K2W(O2)4 (R-3c): theory against experiment

### Volume
| source | value | notes |
|---|---|---|
| r2SCANh | 14.9 Å³/atom | calculated |
| r²SCAN | 14.91 Å³/atom | calculated |
| lab | 14.92 Å³/atom | diffraction |